First-principles data

| Crystal | Symmetry | Case | experimental value | Theory | Remark | Result |
|---|---|---|---|---|---|---|
| monoclinic SiO₂ | #15 | - | SiO2 (amorphous): electronic permittivity = 2.15 (high-frequency dielectric constant), refractive index = 1.46 (glass) | DFT (PBE) | - | lowest optical-branch frequency at the BZ center (negative for an imaginary mode) 61.81 cm⁻¹; direction-averaged optical dielectric constant 2.202; directionally averaged long-wavelength refractive index 1.484 |
| trigonal PtVS₂Se₂ | #156 | - | - | PET-OMat-S (machine-learned potential) | doubtful: it includes the strain energy of another functional's geometry | formation enthalpy -0.5 eV per atom |
| cubic ordered Mg₀.₅Zn₀.₅ | #221 | - | - | DFT (PBEsol) | - | lattice parameter a 3.256 Å; ρ_calc 4.316 g/cc; mean distance to the closest neighbouring atom 2.819 Å; shortest Mg–X distance (X in the first shell) 2.819 Å; largest Mg–ligand distance in the first coordination shell 2.819 Å |
| tetragonal ZnCu₂GeTe₄ | #121 | - | a = 5.999, c = 11.918 Å (powder X-ray diffraction), density = 6.067 g/cm³ (stannite, 300 K, X-ray) | DFT (r2SCAN) | - | lattice parameter a 6.025 Å; c lattice constant 11.99 Å; ρ_calc 5.919 g/cc; mean distance to the closest neighbouring atom 2.580 Å |
| tetragonal ordered Mg₀.₅Cd₀.₅S | #122 | - | - | MACE-MPA-0 (machine-learned potential) | - | volume 25 Å³ per atom |
| tetragonal ordered Ga₀.₅Sc₀.₅N | #115 | - | - | DFT (PBEsol) | - | ρ_calc 4.625 g/cc; mean distance to the closest neighbouring atom 2.005 Å; lattice parameter a 3.310 Å; c lattice constant 4.677 Å; mean Sc-site bond distance (CN = 4) 2.071 Å |
| rhombohedral ordered PdAl₀.₇₅Ga₀.₂₅ | #146 | - | - | PET-MAD-S 1.6 (machine-learned potential) | - | B0 140 GPa |
| cerussite (PbCO3) | Pnma | -1% biaxial strain in the (001) plane | - | r2SCAN+rVV10 | - | conduction-band effective mass 0.59 m₀ |